DFT results

Crystal & Space group & observed & Theory & Compression modulus [GPa] \\
\hline
GaMn₂B₂ & Cmmm & - & r²SCAN & 137 \\
Ga₄HgRh₅ & P4/mmm & - & r²SCAN & 191 \\
Al₃Hf₂ & Fdd2 & - & r2SCAN+rVV10 & 124 \\
Ni7PdS16 & R-3 & - & r²SCAN & 93 \\
AlY₂Ge₃ & Pnma & - & GGA-PBEsol & 80 \\
IrNbB₃ & Cmcm & - & r²SCAN & 317 \\
Hf5Zr2N2 & C2/m & - & r²SCAN & 142 \\
Ta₂Te & P2₁/m & - & r²SCAN & 125 \\
SnGa₂CdAs₄ & I4̄2m & - & GGA-PBEsol & 61 \\
Ge₂As₂Se₅ & P3̄m1 & - & r2SCAN+rVV10 & 45 \\
CuAg₂SbTe₄ & I4̄2m & - & r²SCAN & 46 \\
VMnO₃ & P1̄ & - & r2SCAN+U & 167 \\
MgFe7Co24 & Pm-3m & - & r²SCAN & 189 \\
TiRb₂TeO₆ & Fm3̄m & - & r²SCAN & 164 \\
Nb4ZnGaC2 & P-6m2 & - & r²SCAN & 178 \\
Ni₃BaSi₂ & P6₃/mmc & - & r²SCAN & 98 \\
MoLaN₃ & C2/c & - & r²SCAN & 91 \\
FeCd₂SbO₆ & R3 & - & r2SCAN+U & 157 \\
Cu3O2F2 & P21/c & - & r²SCAN & 95 \\
Pb₄Au & Ccce & - & r²SCAN & 46 \\
Ni₃CuO₆ & R3 & - & r²SCAN & 226 \\
Fe4O5 & Cmcm & bulk modulus = 185.7 GPa (high-pressure Fe4O5, X-ray diffraction under compression) & r2SCAN+U & 189 \\
Bi₂SrO₆ & P3̄1m & - & r²SCAN & 81 \\
AgZr₂ & I4/mmm & - & r2SCAN+rVV10 & 111 \\